First-principles data

crystal	symmetry	system	theory	remark	result	measured
antiperovskite Mg3SbN	-	-	DFT-r2SCAN	-	formation energy from the elements -0.76 eV/atom	-
BaSr2MgSi2O8	P-3m1	-	DFT-r2SCAN	-	calculated direct band gap 5.92 eV	-
Mg15ZnB144N16	R3m	-	DFT-HSE06	-	calculated E_gap 2.34 eV	-
Sb4Te3Se3	Pmc2_1	-	r²SCAN+rVV10	-	mean atomic volume 31.5 Å³ per atom	-
Ti2Mn	I4/mmm	-	r²SCAN, for its lowest face	-	surface energy 1.55 J m⁻²; workfunction ϕ 3.65 eV	-
(001) Ni5GeAs surface	P4/mmm	sites: 1	RPA, on RPBE's structures	-	RPA adsorption energy of H -0.62 eV; RPA adsorption energy of N -0.45 eV; hydrogen adsorption energy minus nitrogen adsorption energy within the random-phase approximation (RPA) -0.17 eV	-
Ca2Zr2O5Cl2	I4/mmm	-	the study of doping limits (r²SCAN+rVV10, against HSE06's band edges)	-	depth of the n-type pinning level below the bottom of the conduction band 0.62 eV; p-type pinning energy relative to the VBM 1.50 eV	-
Na2SrI4	Cmmm	-	r²SCAN+rVV10	-	compression modulus 14 GPa	-
WRh2	Pnma	-	r²SCAN, harmonic	-	lowest Γ-point optical phonon frequency (r2SCAN, negative if imaginary) 112 1/cm; largest vibrational wavenumber at the Brillouin-zone centre (r2SCAN, LO shift omitted) 257 1/cm; minimum r2SCAN phonon frequency at cell-doubling zone-boundary points (negative if imaginary) 61 1/cm; phonon ω_min (r2SCAN, negative if imaginary, else 0) 0 1/cm; upper limit of the r2SCAN phonon spectrum 265 1/cm; mean vibrational frequency from the r²SCAN functional 176 1/cm	-
SnO2	Pbcn	-	DFT-r2SCAN	-	compression modulus 196 GPa	SnO2 (P42/mnm): bulk modulus = 212.3 GPa (single crystal, 298 K, ultrasonic pulse superposition)
Er5Sc2Pd2Te2	Imm2	-	DFT-r2SCAN	4f moments left out	magnetic moment 0.00 Bohr magnetons per atom	-
Ti5Mo	P-1	species: CH4	DFT-r2SCAN	-	energy liberated on incorporation of CH4 4.62 eV per molecule; relative mass taken up as CH4 in the first step 3.6 %	-
Ba15CrP48	P1	-	r²SCAN+rVV10	the magnetic order is undecided	maximum local magnetic moment 3.57 Bohr magnetons; J_s 0.03 T; energy gain of the FM state over the most stable alternative spin configuration 0.0 meV per magnetic atom	-
(102) HfZrSb surface	Pnma	-	DFT-r2SCAN	-	E_surf 1.60 J m⁻²	-
(001) BaRh2P2 surface	I4/mmm	-	DFT-r2SCAN	-	work function 1.61 eV	-
Fe5Ni	Cmmm	-	DFT-r2SCAN	-	mean atomic volume 11.6 Å³ per atom	-
InO	I4/mmm	-	DFT-r2SCAN	-	calculated density 5.97 g/cc; E_hull (compound itself excluded from the hull) -5 meV atom⁻¹; cohesive energy 4.17 eV/atom	-
InAlN2	Pmc2_1	-	DFT-r2SCAN	-	compression modulus 172 GPa	-
MgAlO(PO4)	P2_1/c	-	DFT-r2SCAN	-	shear modulus μ 47 GPa; E-modulus 120 GPa	-
HfPtAl	P-62c	-	DFT-r2SCAN	-	elongation of the crystal's equilibrium form 1; flatness of the equilibrium crystal habit 1.12; area fraction of the dominant facet family in the Wulff shape 44 %; weighted surface energy γ̄ (Wulff shape) 1.976 J m⁻²; 5 nm particle formation energy -0.851 eV/atom; Wadell sphericity of the Wulff polyhedron 0.96	-
Ti4GeN2	Cmcm	-	DFT-r2SCAN	-	calculated E_gap 0.00 eV	-
Na2TeO3	P2_1/c	-	evGW0	-	calculated E_gap 6.00 eV	-
Mg4TeSe2S	Pmn2_1	-	DFT-r2SCAN	-	calculated density 3.19 g/cc; E_hull (compound itself excluded from the hull) 18 meV atom⁻¹; cohesive energy 3.54 eV/atom	-
(021) Zr8N5 surface	C2/m	-	DFT-r2SCAN	-	E_surf 2.40 J m⁻²	-
(001) MgTi2Rh3 surface	P4/mmm	another cut	DFT-r2SCAN	-	work function 3.35 eV	-
MgTiO3 perovskite	Pnma	-	DFT-r2SCAN	-	mean atomic volume 9.8 Å³ per atom	MgTiO3 (R-3): volume = 10.25 Å³/atom (diffraction)
(110) Th2CN surface	P4/mmm	-	DFT-r2SCAN	-	work function 1.76 eV	-
red bronze KMo3O9	C2/m	-	DFT-r2SCAN	-	shear modulus μ 32 GPa; E-modulus 78 GPa	-
(221) Ti6InBi surface	Pm-3	-	DFT-r2SCAN	-	E_surf 1.67 J m⁻²	-
Th3Si2	P4/mbm	-	DFT-r2SCAN	-	calculated density 9.71 g/cc; E_hull (compound itself excluded from the hull) -53 meV atom⁻¹; cohesive energy 6.11 eV/atom; electronic density of states at the Fermi level N(E_F) 0.81 per eV per atom	density = 9.75 g/cm³ (tetragonal, theoretical (X-ray) density)
Zr5Sn3	P63/mcm	-	DFT-r2SCAN	-	elongation of the crystal's equilibrium form 1; flatness of the equilibrium crystal habit 1.08; area fraction of the dominant facet family in the Wulff shape 32 %; weighted surface energy γ̄ (Wulff shape) 1.612 J m⁻²; 5 nm particle formation energy -0.348 eV/atom; Wadell sphericity of the Wulff polyhedron 0.96	-
pyrite-type ZnSe2	-	-	a fit to the RPA's screening (on r²SCAN's bands)	-	reciprocal screening length 1.27 Å⁻¹	-